[SevenNet-l3i5 (machine-learned potential)] TiRu₂ (space group I4/mcm): volume = 15.1 Å³/atom
[DFT-PBEsol] fluorite CdF₂ (space group Fm3̄m), +2.4% biaxial strain in the (001) plane: volume = 13.3 Å³/atom; vs expt.: unstrained CdF2 (Fm-3m): volume 13.03 Å³/atom (diffraction)
[DFT-PBEsol] calcite-type ZnCO₃, at 10 GPa: volume = 8.7 Å³/atom; vs expt.: ZnCO3 (R-3c) at ambient pressure: volume 9.39 Å³/atom (diffraction)
[DFT-PBEsol] rock-salt NaBr: volume = 26.1 Å³/atom; vs expt.: volume 26.64 Å³/atom (diffraction)
[PBEsol+D3(BJ)] GeSiC₂ (space group P4̄m2): volume = 11.0 Å³/atom
[DFT-r2SCAN] TaWMoAs3 (space group P3m1): volume = 16.5 Å³/atom
[PET-MAD-S 1.6 (machine-learned potential)] antifluorite Rb2Te (space group Fm-3m): volume = 51.6 Å³/atom
[EAM (force field)] PdPt3 (space group Pm-3m): volume = 14.9 Å³/atom
[DFT-PBEsol] NbWC (space group Pmn2₁): volume = 12.9 Å³/atom
[PET-OMAD-S (machine-learned potential)] chalcopyrite AgGaSe₂ (space group I4̄2d): volume = 24.3 Å³/atom; vs expt.: volume 24.26 Å³/atom (diffraction)
[DFT-r2SCAN] PtCuAl2 (space group P3m1): volume = 14.4 Å³/atom
[PET-OMAD-S (machine-learned potential)] CaMg₃O₄ (space group Pm3̄m): volume = 10.6 Å³/atom
[rigid-ion Morse (force field)] Li₂O (space group Fm3̄m): volume = 8.2 Å³/atom; vs expt.: volume 8.26 Å³/atom (diffraction)
[DFT-r2SCAN] Pt (space group Fm3̄m), at 2.5 GPa: volume = 15.2 Å³/atom; vs expt.: Pt (Fm-3m) at ambient pressure: volume 15.08 Å³/atom (diffraction)
[DFT-PBE] Y₂C (space group R3̄m): volume = 23.0 Å³/atom; vs expt.: volume 22.71 Å³/atom (diffraction)
[MACE-MPA-0 (machine-learned potential)] GaInN2 (space group R-3m): volume = 11.3 Å³/atom
[DFT-PBEsol] CsCl-type RuAl: volume = 13.2 Å³/atom; vs expt.: volume 13.39 Å³/atom (diffraction)
[LAK] AlB₂N₂P (space group P3m1), -0.75% biaxial strain in the (0001) plane: volume = 9.6 Å³/atom
[PBE+D3] CaF2 (space group Fm-3m): volume = 13.9 Å³/atom; vs expt.: volume 13.50 Å³/atom (100 K, diffraction)
[PBEsol+D3] ZnAl₂O₄ spinel (space group Fd3̄m), +0.8% uniaxial strain along [001]: volume = 9.5 Å³/atom; vs expt.: unstrained ZnAl2O4 (Fd-3m): volume 9.46 Å³/atom (diffraction)
[SevenNet-l3i5 (machine-learned potential)] RbS₃Cl (space group R3m): volume = 32.2 Å³/atom
[DFT-r2SCAN] CaAl2C2 (space group P-3m1): volume = 13.0 Å³/atom
[DFT-r2SCAN] B2 MgAu (space group Pm3̄m): volume = 17.4 Å³/atom; vs expt.: volume 17.48 Å³/atom (diffraction)
[DFT-PBE] alpha-LiAlO₂: volume = 8.4 Å³/atom; vs expt.: LiAlO2 (P41212): volume 10.43 Å³/atom (345 K, diffraction)